Simulation summary

Ba$_{3}$Y$_{4}$O$_{9}$ in No. 146, -1% isotropic strain within the (10$\bar{1}$0) plane
functional: HSE06
computed E$_{g}$ (direct): 4.973 eV
measured: unstrained Ba3Y4O9 (R3): band gap = 5.59 eV (powder, diffuse reflectance)

C$_{3}$H$_{5}$AuClN in No. 11
functional: DD-RSH-CAM
computed E$_{g}$ (direct): 6.850 eV

BaTa$_{2}$S$_{6}$ in No. 12, +2% equibiaxial strain in (100), other strain components zero
functional: HSE06
computed E$_{g}$ (direct): 2.205 eV
elastic strain energy: 6.174 meV/atom
mean in-plane stress (negative in compression): 1.857 GPa

Be$_{4}$Zn$_{2}$Se$_{5}$Te in No. 156, +0.5% isotropic strain within the (0001) plane
functional: TASK
computed E$_{g}$ (direct): 3.232 eV

PN$_{2}$Cl$_{5}$ in No. 1, under 1.5 GPa
functional: PBEsol0
computed E$_{g}$ (direct): 5.206 eV

HgGaBr4 in P-1
functional: TASK
computed E$_{g}$ (direct): 3.388 eV

Ge3SeTe2 in I4/mmm
functional: HSE06
computed E$_{g}$ (direct): 0.416 eV
optical transition energy (median): 1.592 eV

RbSbTe2 in R3m
functional: PBE0
computed E$_{g}$ (direct): 2.364 eV

ScTaO$_{4}$ in No. 65, +2% uniaxial strain parallel to [010]
functional: GW (G0W0@LDA)
computed E$_{g}$ (direct): 4.337 eV

AgGaSe$_{2}$ in No. 72
functional: r2SCANh
computed E$_{g}$ (direct): 2.444 eV
measured: AgGaSe2 (I-42d): band gap = 1.83 eV (direct)

CS$_{2}$ in No. 60, under 2 GPa
functional: HSE06+D3
computed E$_{g}$ (direct): 3.573 eV
enthalpy relative to the P42/mnm phase: -9.56 meV/atom

MgZnHg$_{4}$Te$_{6}$ in No. 8
functional: PBEsol
remark: doubtful: the gap is so narrow that the bands may be crossed or inverted
computed E$_{g}$ (direct): 0.029 eV

SrGaTaO5 in C2/c, -0.75% uniaxial strain along [010]
functional: HSE06
computed E$_{g}$ (direct): 5.311 eV
elastic strain energy: 0.553 meV/atom
uniaxial stress (tension positive): -1.600 GPa

K$_{2}$CdSnI$_{6}$ in No. 146, -2% isotropic strain within the (0001) plane
functional: PBEsol
computed E$_{g}$ (direct): 1.632 eV

LiSeAsO in No. 8
functional: PBEsol
computed E$_{g}$ (direct): 0.733 eV

CaMgTi$_{4}$O$_{10}$ in No. 38, +1% uniaxial strain parallel to [001]
functional: HSE06
computed E$_{g}$ (direct): 4.693 eV
directionally averaged hole effective mass (harmonic mean): 2.066 mₑ

Al$_{4}$CO$_{4}$ in No. 36
functional: GW (G0W0@PBEsol)
computed E$_{g}$ (direct): 5.917 eV

HgSnSe in No. 160
functional: B1WC
computed E$_{g}$ (direct): 1.936 eV

Ge3Si3N8 in R3, -1.5% biaxial strain in the (0001) plane
functional: DD-r2SCANH
computed E$_{g}$ (direct): 5.548 eV

Ga$_{2}$S$_{2}$Te in No. 109, +0.5% uniaxial strain parallel to [100]
functional: HSE06
computed E$_{g}$ (direct): 3.204 eV

CaCoF$_{5}$ in No. 12, -3% isotropic strain within the (001) plane
functional: HSE06
computed E$_{g}$ (direct): 4.487 eV
maximum site-projected spin moment: 3.295 μ_B
elastic strain energy: 21.31 meV/atom
mean in-plane stress (negative in compression): -7.883 GPa

C9H8BrNS in P-1, at a pressure of 0.5 GPa
functional: TASK
remark: doubtful: the cells may differ in a second way, such as a distortion that only some of them made, so their differences needn't come from the stated change
computed E$_{g}$ (direct): 2.441 eV

MgZn$_{5}$S$_{6}$ in No. 21, -3% uniaxial strain parallel to [001]
functional: M05
computed E$_{g}$ (direct): 4.404 eV
optical transition energy (median): 8.634 eV

YAuOS in No. 67, +2% isotropic strain within the (001) plane
functional: HSE06
computed E$_{g}$ (direct): 1.290 eV
directionally averaged hole effective mass (harmonic mean): 0.332 mₑ
elastic strain energy: 6.487 meV/atom
mean in-plane stress (negative in compression): 2.926 GPa